Computed values

Rb2TlTb3S6 (space group C2/m) | MACE-MPA-0+D3(BJ) (machine-learned potential) | atomic volume 27 Å³ per atom
AuNCO (space group R3̄), at the lattice parameters of AgNCO | r2SCAN+D3(BJ) | me* 1.17 mₑ
C₈H₁₂P₄ (space group P1̄) | rVV10 | me* 1.68 mₑ
ferroelectric perovskite cadmium titanate (space group Pna2₁) | DFT (PBEsol) | atomic volume 11 Å³ per atom [experimental value: volume 11.03 Å³/atom (diffraction)]
Nb₈Ti intermetallic (space group I4/mmm), ε_biax = -2.4% in the (100) plane | DFT (r2SCAN) | atomic volume 18 Å³ per atom
Mn₃Pt intermetallic (space group P6₃/mmc) | DFT (PBEsol) | atomic volume 11 Å³ per atom [experimental value: Mn3Pt (Pm-3m): volume 14.08 Å³/atom (diffraction)]
titanium gallium nitride (Ti₃GaN₂) (space group P6₃/mmc), at 5 GPa | HISS | calculated band gap 0.0 eV
TaMnPtRh (space group I-4m2) | hybrid DFT (HSE06) | average DOS within approximately ±0.4 eV of the Fermi level 0.310 states/eV per atom | largest atomic spin magnetic moment 4.330 μB
NaLiGaSbS₄ (space group P2/m), at the lattice parameters of NaLiScSbS₄ | DFT (PBEsol) (remark: doubtful) | me* 0.44 mₑ
platinum lead germanide (Pt₅PbGe) (space group P4/mmm) | DFT (LDA) | bulk modulus B 213 GPa
C₁₀H₈BrP₃O₂ (space group P2₁/m) | HSE06+D3(BJ) | calculated band gap 3.1 eV
SbB₃N₄ (space group Cm) | PET-OMat-S (machine-learned potential) | atomic volume 10 Å³ per atom